DFT results

Crystal	Symmetry	Functional	Bandwidth of each component of the Ce³⁺ emission doublet at 300 K [meV]
monoclinic YKSiS4	P2_1, No. 4	a calculation of Ce³⁺'s light (PBEsol ΔSCF and a learned potential's force constants)	233